DFT results

- monoclinic F2 H2 O1 V2 (C2/c), [010], [001] shear strain component = +1.2%: optB88-vdW largest atomic spin magnetic moment 1.877 Bohr magnetons
- ScSnN2 (P4/mmm): DFT-r2SCAN mean density of states in a window of roughly ±0.2 eV centred on EF 0.285 states/eV per atom, Fermi-surface average of vF 7.514 10⁵ m/s
- trigonal Ge7 Nb10 (P-31m): r2SCAN+SOC ΔHf -0.5 eV/atom
- trigonal zinc hexafluorogermanate (ZnGeF6) (P-31c): SevenNet-0 (machine-learned potential) ΔHf -2.3 eV/atom
- monoclinic Ni1 Ru5 Si6 (C2/m): SCAN+rVV10 calculated band gap 0.0 eV
- As2SeOBr2 (Pm): TASK average electron effective mass 0.63 mₑ
- rhombohedral O3 Rb1 Ru1 (R-3m): PBEsol+DMFT largest persistent d-electron local moment in the paramagnet 0.272 Bohr magnetons, max. instantaneous d moment 1.618 Bohr magnetons, quasiparticle mass enhancement 1.260
- rhombohedral Pb3 S1 Te3 Zn1 (R3m): EV93 average electron effective mass 0.54 mₑ
- triclinic ordered CdMnS0.5Se1.5 (P1): DFT-PBEsol largest atomic spin magnetic moment 4.128 Bohr magnetons
- trigonal Hf1 Se10 Sn4 (P-3m1), +0.5% isotropic strain within the (0001) plane: r2SCAN+D3(BJ) calculated band gap 0.8 eV
- hexagonal C2 Si1 Ti1 (P63mc): DFT-r2SCAN volume 12 Å^3/atom
- PdAsSe (P213): DFT-r2SCAN mean density of states in a window of roughly ±0.4 eV centred on EF 0.429 states/eV per atom
- tetragonal F5 Na1 (I41/amd): DFT-r2SCAN median optical transition energy 1.642 eV
- Ru2IrO6 (P-3m1), +1.6% biaxial strain in the (0001) plane: M11-L mean density of states in a window of roughly ±0.2 eV centred on EF 0.310 states/eV per atom
- trigonal Ga1 Ge1 Sb1 (P-3m1): DFT-HSE06 mean density of states in a window of roughly ±0.2 eV centred on EF 0.037 states/eV per atom
- hexagonal Nb3 Si2 Sn2 Ti1 (P-6m2): DFT-PBEsol ΔHf -0.3 eV/atom
- orthorhombic silver aluminium selenide (AgAlSe2) (Pna21): r2SCAN+rVV10 (remark: doubtful: it includes the strain energy of another functional's geometry) ΔHf -0.7 eV/atom
- rhombohedral Na4 P2 Zn1 (R-3m): SOGGA volume 24 Å^3/atom
- monoclinic C28H14O6 (P21/c): r2SCAN+D3(BJ) d_min(C–first shell) 1.081 Å, longest C bond length in the first coordination shell 1.468 Å
- Pd2NCl (P-6m2): DFT-PBEsol mean density of states in a window of roughly ±0.4 eV centred on EF 0.859 states/eV per atom
- orthorhombic ordered In0.25Al0.75As (Amm2): DFT-HSE06 ΔE vs. Pmm2 order 8.277 meV per atom
- Cd3Zn2Se4Te (R3m): DFT-PBEsol (remark: without LO-TO splitting) highest Γ-point phonon frequency 218 1/cm
- monoclinic C18H16S2 (P21/c), external pressure of 4.5 GPa: HSEsol (remark: doubtful) hole eff. mass (directional harmonic avg.) 2.350 mₑ
- cubic Cr3 Ge1 (Pm-3n): DFT-r2SCAN volume 12 Å^3/atom
- CaLaIrCo (Amm2): LDA+SOC magnetic moment 0.1 Bohr magnetons per atom
- tetragonal Li1 Na2 Sb1 Se4 (I-4): DFT-PBEsol (remark: doubtful: it relaxed to a cell whose proportions differ from the given one's by over 8%) average electron effective mass 0.74 mₑ
- triclinic Bi1 P4 Sb3 Te4 (P1): r2SCAN+D3(BJ) volume 32 Å^3/atom
- trigonal Ca1 Pb2 S3 (P-3m1): HISS volume 25 Å^3/atom
- orthorhombic Cl1 H2 Li1 O1 (Pmma): RPA@r2SCAN (remark: doubtful: it includes the strain energy of another functional's geometry) ΔHf -1.5 eV/atom; vs lab value: Cl1 H2 Li1 O1 (Cmcm): formation enthalpy = -712.5 kJ/mol (powder, 298.15 K, National Bureau of Standards evaluation of thermochemical measurements)
- tetragonal manganese aluminum (MnAl) (P4/mmm), magnetic ordering: 120° spiral: DFT-HSE06 mean density of states in a window of roughly ±0.4 eV centred on EF 0.436 states/eV per atom, largest atomic spin magnetic moment 3.453 Bohr magnetons; vs lab value: MnAl (τ, P4/mmm): ordered moment = 1.94 μB (for Mn)
- tetragonal Rh3 Ta1 (I4/mmm): DFT-PBEsol bulk modulus K 289 GPa
- orthorhombic C1 Cl1 N1 (Pmmn), external pressure of 3 GPa: rVV10 volume 16 Å^3/atom; vs lab value: C1 Cl1 N1 (Pmmn) at ambient pressure: volume = 21.63 Å³/atom (diffraction)